crystal	symmetry	case	observed	method	remark	result
Ga$_{2}$CO	#156	(11$\bar{2}$0) surface plane, 8.3 Å thick film	-	r2SCAN meta-GGA	doubtful: it includes the strain energy of another functional's geometry	surface energy 1.18 J/m2
GaAlAsP	#8	(010) surface plane, 17.7 Å thick film	-	HSE06@PBE	-	theoretical band gap 1.70 eV
HgZnSSe	R3m	(11-20) surface, 4.1 Å film	-	GGA-PBEsol	-	electron affinity 3.98 eV
YSc$_{4}$In$_{2}$N$_{7}$	#8	neutral missing Sc atom (v$_{Sc}$) (site 4 of 4), 28-atom simulation cell	-	SCAN	doubtful: the moment doesn't fit the electron count, so bands are partly filled on this k-mesh	net spin moment of the cell 2.74 μB; largest spin moment on one atom 0.331 μB
AlB2-type LuB2	P6/mmm	-	volume = 11.26 Å³/atom (diffraction)	GGA-PBEsol	-	volume 10.9 Å³/atom
AlBN2	P3m1	(11-20) surface, 5.7 Å film	-	PBE0@PBE	-	ionization energy 6.32 eV
Pd$_{3}$In$_{2}$PCl	#160	S incorporated on the P sublattice (S$_{P}$), 1/4 substitution	-	r2SCAN meta-GGA	-	density of states within about 0.4 eV of the Fermi level 0.369 states/eV per atom
Cu3Al	P21/m	-	-	GGA-PBEsol	-	density of states within about 0.4 eV of the Fermi level 0.280 states/eV per atom
zinc-blende gallium(III) arsenide	#216	-	a = 5.653 Å (zincblende, 300 K), density = 5.32 g/cm³ (cubic, 298 K)	GGA-PBE	-	lattice constant a 5.767 Å; density 5.010 g/cm³; mean distance to the nearest neighbour 2.497 Å; mean distance from Ga to its 4 nearest neighbours 2.497 Å
Ca$_{2}$OsH$_{6}$	#225	(111) surface plane, 12.4 Å thick film	-	r2SCAN meta-GGA	doubtful: it includes the strain energy of another functional's geometry	surface energy 0.60 J/m2
hexagonal diamond (carbon)	-	(0001) surface plane, 6.2 Å thick hydrogen-passivated film	bulk C (diamond, Fd-3m): smallest direct gap = 7.35 eV	HSE06@PBE	-	theoretical smallest direct gap 3.358 eV
InAlSbP	#8	-	-	DFT-LDA	-	energy of formation -0.22 eV/atom
NiAs-type VP	P63/mmc	(10-10) surface, 10.7 Å film	-	GGA-PBE	-	density of states within about 0.2 eV of the Fermi level 0.887 states/eV per atom
Rh$_{2}$CdSn	#225	-	-	WC	doubtful	density of states within about 0.4 eV of the Fermi level 0.475 states/eV per atom
NaLi3PbO4	P-1	-	-	AM05	-	theoretical band gap 1.58 eV
ZrTiSi2	Pmn21	(100) surface, 7.4 Å film	-	DFT-LDA	-	density of states within about 0.2 eV of the Fermi level 0.630 states/eV per atom
Pt$_{3}$TeSe$_{5}$	#156	neutral missing Se atom (v$_{Se}$) (site 4 of 5), 36-atom supercell, elemental reference states	-	rev-vdW-DF2	doubtful: it includes the strain energy of another functional's geometry	defect formation energy 1.78 eV
B20 manganese silicide	-	(001) surface plane, 9.0 Å thick film	-	DFT-LDA	doubtful: it includes the strain energy of another functional's geometry	surface energy 2.76 J/m2
Ge3Si	Pmm2	under -3% of biaxial strain in the (100) plane ({110} on the underlying cubic axes)	-	GGA-PBEsol	-	lattice constant a 3.858 Å; lattice constant b 4.035 Å; lattice constant c 5.441 Å
vanadium(IV) selenide (VSe$_{2}$)	#164	neutral missing vanadium atom (Va$_{V}$), 24-atom supercell, Se-rich conditions	-	MACE-MPA-0 (machine-learned potential)	doubtful: it includes the strain energy of another functional's geometry	defect formation energy 0.97 eV
Ga$_{3}$Al$_{3}$AsSb$_{5}$	#8	-	-	r2SCAN meta-GGA	doubtful: it includes the strain energy of another functional's geometry	energy of formation -0.26 eV/atom
Ge2SeTe	Cm	(010) surface, 10.1 Å film	-	GGA-PBEsol	-	surface energy 0.40 J/m2
MgCdTe$_{2}$	#160	(11$\bar{2}$0) surface plane, 9.3 Å thick film	-	HSE06 hybrid DFT	-	ionization energy 6.11 eV
Ga$_{5}$P$_{4}$As	#160	(11$\bar{2}$0) surface plane, 3.9 Å thick film	-	r2SCAN meta-GGA	-	ionization energy 5.72 eV